Calculations on Mn4Co3Ni [P4/mmm] with r²SCAN+rVV10 yield a magnetization M of 2.1 μB per atom. Calculations on NbRhPt3 [Cmcm] with PBEsol yield a ΔEf of -0.6 eV per atom. With vdW-DF3-opt1, we obtain for MgCdSe2 [P-4m2] a calculated energy band gap of 1.4 eV. With PET-OMat-S (machine-learned potential), we obtain for scheelite-type yttrium orthovanadate(1 0 1) surface [I41/a] (9.1 Å film) a γ_surf of 0.9 J m-2. Calculations on a Bi atom occupying a Se lattice site (BiSe) (site 3 of 4) in TaMo3Se8 [P-6m2] (3.12% Bi) with r²SCAN+D3(BJ) yield a density of electronic states g(E) within roughly 0.4 eV on either side of the Fermi level of 0.287 states/eV per atom. Calculations on Zr2RhCo [Cmcm] with HSE06 yield a V/N of 17 A^3/atom. Calculations on LiAgAl2S4 [I-4] with HSE06 yield a c44 of 33.77 GPa, a Poisson's ratio (Voigt–Reuss–Hill average) of 0.313, a polycrystalline P-wave velocity of 5.427 km s⁻¹, a speed of sound (shear waves, polycrystal) of 2.829 km s⁻¹ and a θD from elastic constants of 343.8 K. With r2SCAN, we obtain for RhAsTe(0 0 1) surface [P213] (15.4 Å film) an E_vac − E_CBM of 4.8 eV. Calculations on a neutral Si-on-Pd antisite in CoPdSi [P4/nmm] (24-atom cell) with vdW-DF3-opt1 yield a density of electronic states g(E) within roughly 0.4 eV on either side of the Fermi level of 0.655 states/eV per atom. Calculations on a neutral Te monovacancy (VTe) (site 3 of 7) in MgZn6Te7 [R3m] (42-atom cell, from the pure elements) with AM05 (remark: doubtful: it includes the strain energy of another functional's geometry) yield an E_form of 3.2 eV. Calculations on a C atom occupying a N lattice site (CN) (site 3 of 4) in Hf6TiN7 [I4/mmm] (14.3% C) with MS0 yield a density of electronic states g(E) within roughly 0.4 eV on either side of the Fermi level of 0.309 states/eV per atom. Calculations on a neutral S monovacancy (VS) in indium(I) sulfide [R-3m] (24-atom cell) with r2SCAN yield a density of electronic states g(E) within roughly 0.4 eV on either side of the Fermi level of 0.342 states/eV per atom. Calculations on Zr7TiSi4 [Amm2] with PBEsol yield a density of electronic states g(E) within roughly 0.4 eV on either side of the Fermi level of 0.617 states/eV per atom and a ΔE_mix vs. I4/mcm Zr2Si and I4/mcm Ti2Si of 18.65 meV/atom. With PBEsol, we obtain for a neutral S monovacancy (VS) in a sheet of Ni2SeS3 (36-atom cell) a calculated largest gap near EF of 0.276 eV and a calculated occupied-unoccupied gap of 0.276 eV. With HSE06, we obtain for SrN6 [Fddd] a unit-cell parameter a of 6.113 angstrom, a cell length b of 11.59 angstrom and a lattice parameter c of 12.04 angstrom. Experimentally, SrN6 (Fddd) has a = 6.12, b = 11.546, c = 11.826 Å (single crystal, single-crystal X-ray diffraction, on the paper's own axes). With r2SCAN, we obtain for MnRhCoZn(1 1 0) surface [F-43m] (8.2 Å film) (remark: doubtful) a work function Φ of 4.4 eV. Calculations on a Te atom occupying a P lattice site (TeP) in KZnP [P63/mmc] (1 in 8) with r2SCAN yield a unit-cell parameter a of 4.118 angstrom, a lattice parameter c of 10.30 angstrom, a ⟨d⟩ from the doped site to its 3 NNs of 2.646 angstrom and a change in average atomic volume of 4.434 %. Calculations on Ta2PdS6 [C2/m] with r²SCAN+D3(BJ) yield a unit-cell parameter a of 11.84 angstrom, a cell length b of 3.275 angstrom and a lattice parameter c of 9.966 angstrom. Experiment gives it a = 11.787, b = 3.272, c = 9.971 Å (diffraction, on the paper's own axes). With HSE06, we obtain for Ti3Mo2Pt(0 1 0) surface [Cmmm] (6.6 Å film) a work function Φ of 4.3 eV. With PBEsol, we obtain for SrCu3(11-20) surface [R-3m] (4.2 Å film) a density of electronic states g(E) within roughly 0.2 eV on either side of the Fermi level of 0.408 states/eV per atom. With AM05, we obtain for CaZrNbVO8 [I-4m2] (remark: doubtful: it includes the strain energy of another functional's geometry) a ΔE_mix vs. I-4m2 CaZrV2O8 and I-4m2 CaZrNb2O8 of -10.74 meV/atom. Calculations on Zr3InC(1 0 0) surface [C2/m] (9.7 Å film) with LDA yield a work function Φ of 4.0 eV. With PBEsol, we obtain for a neutral Li interstitial defect (Li_{i}) in Sr2SiS4 [Ama2] (28-atom cell, from the pure elements) (remark: doubtful) an E_form of 0.3 eV. With r²SCAN-L, we obtain for a neutral Se vacancy (site 7 of 8) in Nb2WMoSe8 [P1] (24-atom cell, from the pure elements) (remark: doubtful: it includes the strain energy of another functional's geometry) an E_form of 2.5 eV.